Calculated properties

Task: estimate the GGA-PBEsol result for the (11-20) surface of CoPt2Cu2 in R3m (4.0 Å film).
Answer: magnetic moment per atom 0.54 μB/atom

Task: estimate the sX-LDA result for As2 Au3 K3 in R-3m.
Answer: calculated band-gap energy 1.53 eV

Q: What does HSE06+D3 give for an isolated sheet of Br3 In1 in C2/m (3-layer)?
A: The calculated lowest direct band-gap energy E_dir is 4.043 eV.

Q: What does HSE03 give for neutral hydrogen in an interstitial position (H_i) in Cr2 Ge1 Se6 V1 in R3 (simulation box of 40 atoms) (remark: doubtful: the result may have an error that comes from the set-up or the analysis)?
A: The maximum local spin moment is 3.130 μ_B.

Q: What does r²SCAN+D3(BJ) give for the (001) surface plane of Ca2 N5 W2 in C2/m (thickness t = 22.8 Å)?
A: The surface formation energy is 0.98 J/m².

Q: What does HISS give for carbon-site germanium (Ge_C) (next to 3 Ta and 3 V) in C5 Ta3 V2 in C2/m (substituted fraction x = 1/15)?
A: The density of states within about 0.4 eV of the Fermi energy is 0.185 states/eV per atom.

Task: estimate the GGA-PBEsol result for a neutral F interstitial in NaInGe2O6 in C2/c (40-atom cell).
Answer: calculated HOMO-LUMO gap 0.531 eV

Q: What does DFT-LDA give for a neutral Ni vacancy (site 3 of 4) in Mg3Ni8Sn in Cm (36-atom cell)?
A: The density of states within about 0.4 eV of the Fermi energy is 0.988 states/eV per atom.

Q: What does r²SCAN+D3(BJ) give for Pt2 Se3 Te1 in P1?
A: The volume is 21.7 A^3/atom.

Task: estimate the r²SCAN result for TaW2Mo3 in P4/mmm.
Answer: a 3.175 angstrom and unit-cell parameter c 9.555 angstrom

Q: What does PET-OMat-S (machine-learned potential) give for Cd2 Cu1 Ga1 S1 Te3 in Cm?
A: The volume is 29.4 A^3/atom.

Task: estimate the GGA-PBEsol result for Ba1 In2 Mg2 Sr2 in R-3m.
Answer: elastic stiffness constant C33 22.90 GPa, elastic stiffness constant C44 17.76 GPa, Poisson's ratio (Voigt–Reuss–Hill average) 0.213, polycrystalline P-wave velocity 3.330 km s⁻¹, polycrystalline transverse sound velocity 2.012 km s⁻¹ and Debye temperature ΘD from the average sound velocity 203.7 K

Q: What does SOGGA give for a neutral tantalum vacancy (V_Ta) (site 1 of 3) in As3 Mo1 P1 Ta3 in Cm (relative to the pure elements, supercell of 24 atoms) (remark: doubtful: it includes the strain energy of another functional's geometry)?
A: The defect formation energy is 2.77 eV.

Task: estimate the GGA-PBEsol result for a (100)-oriented film of Ca1 Cd2 Cu9 (~8 Å thick, outermost Cd replaced by Ag).
Answer: density of states within about 0.2 eV of the Fermi energy 0.391 states/eV per atom

Task: estimate the r²SCAN+D3(BJ)-ATM result for chlorine-site tellurium (Te_Cl) (site 1 of 2) in Au1 Cl3 Fr1 in I4/mmm (substituted fraction x = 1/24).
Answer: cell spin magnetic moment 1 μ_B and maximum local spin moment 0.474 μ_B

Task: estimate the r²SCAN result for Be1 Mn3 Se4 in P-43m (remark: not the ground state).
Answer: bulk elastic modulus 61 GPa

Q: What does r²SCAN give for the (001) surface plane of Ca1 F4 Mg1 in C2/c (thickness t = 7.8 Å)?
A: The electron affinity χ is 0.96 eV.

Q: What does GGA-PBEsol give for sulfur-site antimony (Sb_S) in stannite Cu2ZnSiS4 (substituted fraction x = 1/16)?
A: The substitutional energy is 2.39 eV.

Task: estimate the r²SCAN result for a neutral gallium vacancy (V_Ga) (site 2 of 2) in Al1 Ga6 In1 N8 in P-4m2 (simulation box of 32 atoms).
Answer: mean outward displacement of first-shell atoms from the defect site 0.208 angstrom and maximum change in position of a host atom 0.288 angstrom

Measurements on La1 Se2 (P21/c) find a band gap of 1.06 eV (film, optical transmission).
Q: What does revTPSS give for La1 Se2 in P2_1/c?
A: The calculated band-gap energy is 0.24 eV.

Q: What does AM05 give for Sn substituting for Al in PtZn2Al in P63/mmc (1 in 8) (remark: doubtful: it includes the strain energy of another functional's geometry)?
A: The substitutional energy is 1.05 eV.

Q: What does GGA-PBEsol give for Mo2 Pd1 V3 in P4/mmm?
A: The density of states within about 0.2 eV of the Fermi energy is 1.037 states/eV per atom, the modulus of rigidity (Hill average) is 68.26 GPa, the Hill Young's modulus EH is 186.0 GPa, the elastic stiffness constant C11 is 370.8 GPa, the elastic stiffness constant C12 is 175.3 GPa and the elastic stiffness constant C13 is 143.1 GPa.

Q: What does HSE give for B substituting for C (next to 3 Ta and 3 Zr) in Zr2Ta2WC5 in C2/m (1 in 15)?
A: The density of states within about 0.4 eV of the Fermi energy is 0.210 states/eV per atom.

Task: estimate the HSE result for ScIn3Bi2O4 in Amm2.
Answer: formation energy from the elements -1.27 eV atom⁻¹

Q: What does SevenNet-l3i5 (machine-learned potential) give for a neutral tin vacancy (V_Sn) in Cu1 Pd12 Sn6 in R-3 (relative to the pure elements, supercell of 38 atoms)?
A: The defect formation energy is 2.22 eV.

Q: What does PBEsol+DMFT give for Au2 Mn1 Pd9 in P4/mmm?
A: The largest screened d-shell local moment in the paramagnetic phase is 4.203 μ_B and the largest instantaneous d-shell magnetic moment is 4.276 μ_B.

Task: estimate the r²SCAN result for the (100) surface of Au2SnBi in Pmmn (11.0 Å film).
Answer: mean NN distance 2.834 angstrom, film thickness t from the outermost nuclear positions 8.778 angstrom and minimum interatomic distance 2.771 angstrom

Task: estimate the HSE result for neutral antisite titanium on the platinum sublattice (Ti_Pt) in Ga1 Pt2 Ti1 in Pmmn (relative to the pure elements, supercell of 32 atoms) (remark: doubtful: it includes the strain energy of another functional's geometry).
Answer: defect formation energy 1.13 eV

Task: estimate the r²SCAN result for niobium-site hafnium (Hf_Nb) in Z phase (NbCrN) (substituted fraction x = 1/8).
Answer: density of states within about 0.4 eV of the Fermi energy 0.348 states/eV per atom

Q: What does r²SCAN give for Ge2 Pt3 Si2 in C2/m?
A: The minimum interatomic distance is 2.407 angstrom.

Task: estimate the GGA-PBEsol result for the (100) surface plane of Ba1 Ca1 Cu1 O3 in C2/m (thickness t = 18.6 Å) (remark: doubtful).
Answer: electron work function 2.06 eV

Task: estimate the optB88-vdW result for antimony-site tin (Sn_Sb) in N1 Pt1 Sb1 Sr2 in P4/mmm (substituted fraction x = 1/6) (remark: doubtful: it includes the strain energy of another functional's geometry).
Answer: substitutional energy 0.96 eV